Simulation summary

Formula  Space group  Case  Theory  Magnetization M [Bohr magnetons per atom]  experiment
VTiO4  C2/c, no. 15  -  hybrid DFT (HSE06)  0.17  -
NaFeO2  C2/m  +0.75% biaxial strain in the (001) plane  LAK  0.00  unstrained NaFeO2 (R-3m): saturation moment per atom 1.25 μB (in a saturating field, pulsed-field magnetization to 25 T)
Cr3HfN4  Cmmm, no. 65  -  DFT-PBEsol  0.96  -
Ni2GeO4  Fd-3m  -0.75% biaxial strain in the (001) plane  DFT (LDA)  0.57  -